Simulation summary

orthorhombic AlBeAsSe (space group Pmn2_1) by r²SCAN+rVV10 -> heat of formation -0.72 eV/atom
Lu2IBr5 (space group R3m) by r²SCAN -> heat of formation -1.99 eV/atom
tetragonal TlLiNaSb (space group P4/nmm) by r²SCAN -> heat of formation -0.46 eV/atom
tetragonal Al6TaHf (space group P4/mmm) by r²SCAN -> heat of formation -0.40 eV/atom
tetragonal TaMg3O2N2 (space group P4/mmm) by r²SCAN -> heat of formation -1.97 eV/atom
cubic Mo7NbK8O24 (space group Pm-3m) by r²SCAN -> heat of formation -2.29 eV/atom
Li2NiPdO4 (space group P2/m) by r²SCAN+U -> heat of formation -1.42 eV/atom
rhombohedral Zr3N2 (space group R-3m) by GGA-PBEsol -> heat of formation -1.57 eV/atom
tetragonal Nb4N5 (space group I4/m) by r²SCAN -> heat of formation -1.24 eV/atom
rhombohedral Ga7Te10 (space group R32) by r²SCAN+rVV10 -> heat of formation -0.39 eV/atom; vs measured: formation enthalpy -958 kJ/mol (relying on a tabulated enthalpy of Ga₂Te₃, at 298 K, by the electromotive force method)
rhombohedral HfGeSe3 (space group R3m) by r²SCAN+rVV10 -> heat of formation -0.99 eV/atom
orthorhombic MnCdO3 (space group Pnma) by r²SCAN+U -> heat of formation -1.62 eV/atom
tetragonal Sn5GeSi2 (space group I-4) by r²SCAN -> heat of formation 0.10 eV/atom
trigonal Mo2SiSe4S2 (space group P-3m1) by HSE06+D3 -> heat of formation -0.74 eV/atom
hexagonal Hg3Pd2La (space group P6/mmm) by r²SCAN -> heat of formation -0.44 eV/atom
trigonal MoLu2O6 (space group P321) by r²SCAN+U -> heat of formation -3.10 eV/atom
tetragonal Zn4Ag8La (space group I4/mmm) by r²SCAN -> heat of formation -0.16 eV/atom
γ-V2LiO5 by r²SCAN+U -> heat of formation -2.44 eV/atom
higher manganese silicide Mn4Si7 by r²SCAN -> heat of formation -0.24 eV/atom; vs measured: formation enthalpy -73.7 kcal/mol (tetragonal, 298 K)
trigonal NbTiMg7O6N3 (space group P3m1) by r²SCAN -> heat of formation -2.48 eV/atom
cubic Tm6La2CP6 (space group Fm-3m) by r²SCAN -> heat of formation -1.45 eV/atom
tetragonal MgCu2GeTe4 (space group I-42m) by HSE06 -> heat of formation -0.40 eV/atom
rhombohedral Zr2Sc2YN5 (space group R3m) by r²SCAN -> heat of formation -2.04 eV/atom
tetragonal Ga3RuSc4 (space group P4/mmm) by r²SCAN -> heat of formation -0.69 eV/atom